First-principles data

Q: What does bond-order (force field) give for Cd2ZnTe3 in P3m1?
A: The volume is 31.8 Å³/atom.

Q: What does DFT (PBEsol) give for GeSi4C in Cm?
A: The volume is 16.6 Å³/atom.

Task: estimate the MACE-MPA-0 (machine-learned potential) result for LiAl5O8 in Pmna.
Answer: volume 9.1 Å³/atom

Task: estimate the DFT (PBE) result for LaAgAl3 in I4mm.
Answer: volume 21.3 Å³/atom

Q: What does DFT (r2SCAN) give for Cs2Cd2I5Br in I4/mmm?
A: The volume is 41.3 Å³/atom.

Task: estimate the PBE+D3(BJ) result for InAl3As2P2 in C2.
Answer: volume 22.7 Å³/atom

Q: What does DFT (PBEsol) give for ordered Hf0.25Zr0.75N in Pm-3m?
A: The volume is 11.7 Å³/atom.

Task: estimate the SevenNet-0 (machine-learned potential) result for tistarite (titanium(III) oxide).
Answer: volume 10.6 Å³/atom
Experiment gives it a volume of 10.53 Å³/atom (diffraction).